Simulation summary

NiRu5Ta2Ti2 (space group P4mm, No. 99) by PET-OMat-S (machine-learned potential) -> V/N 15 A^3/atom
Cs2LiO4V (space group Cmc21, No. 36), +2% biaxial strain in the (001) plane, other dimensions held by PBE+U (remark: doubtful) -> m_e* 4.09 m0
AlNSc3 (space group Pm-3m, No. 221) by r²SCAN -> ν_VRH 0.184, speed of sound (longitudinal, polycrystalline) 8.397 km/s, S-wave velocity of the polycrystalline material 5.226 km/s, elastic Debye temperature θ_D 664.5 K
bcc W by PBEsol -> elastic stiffness coefficient c44 151.6 GPa, ν_VRH 0.291, speed of sound (longitudinal, polycrystalline) 5.253 km/s, S-wave velocity of the polycrystalline material 2.850 km/s, elastic Debye temperature θ_D 377.9 K; vs lab value: C44 = 151 GPa (bcc, single crystal, 298 K), Poisson's ratio = 0.28 (bulk), longitudinal speed of sound = 5.216 km/s (298 K, quasi-isotropic), transverse speed of sound = 2.89 km/s (polycrystal, 295 K), Debye temperature = 310 K (bcc, 298 K)
HfO4Si (space group R-3m, No. 166) by HSE06 -> computed E_g 5.3 eV; vs lab value: HfO4Si (amorphous): band gap = 6.0 eV
HfO6Zr2 (space group P-3m1, No. 164) by LDA -> reciprocal of the direction-averaged inverse hole effective mass 0.697 m0
BrIn2P (space group P-6m2, No. 187) by MACE-MPA-0 (machine-learned potential) (remark: doubtful: it includes the strain energy of another functional's geometry) -> formation energy -0.2 eV per atom
Cl2Li5N (space group R-3m, No. 166) by PBEsol -> softest optical mode frequency at q = 0 (negative if unstable) 104.8 cm⁻¹
ordered W0.5Mo0.5Se2 (space group Pmmn, No. 59) by PET-OMAD-S+D3(BJ) (machine-learned potential) -> softest optical mode frequency at q = 0 (negative if unstable) 31.26 cm⁻¹
ordered As2S1.5Te1.5 (space group C2/m, No. 12) by LDA (remark: doubtful: it includes the strain energy of another functional's geometry) -> formation energy -0.1 eV per atom
Cu3Au-type MnPd3 by PW91 -> magnetic moment per atom 1.1 μB per atom
CsCl-type MnPt by revTPSS (remark: not the ground state) -> electronic density of states near the Fermi level (within about 0.2 eV) 0.524 states/eV per atom, mean magnitude of the group velocity on the Fermi surface 6.493 10⁵ m/s, spin polarization near E_F -38.08 %, maximum local spin moment 3.879 μB; vs lab value: MnPt (P4/mmm): ordered moment = 4.3 μB (for Mn, neutron diffraction)
BBe2F2KO3 (space group R32, No. 155), at 5 GPa by r²SCAN -> computed smallest valence-to-conduction band gap at the same k-point 8.170 eV
ordered Ge0.5Sn0.5O (space group P4mm, No. 99) by r²SCAN -> bulk modulus K 42 GPa
GaIn2N5Sc2 (space group R3m, No. 160) by TPSS (remark: doubtful: it includes the strain energy of another functional's geometry) -> formation energy -0.7 eV per atom
hcp Cd, +0.75% uniaxial strain along [11-20] by PBE -> V/N 22 A^3/atom; vs lab value: unstrained Cd (P63/mmc): volume = 21.59 Å³/atom (diffraction)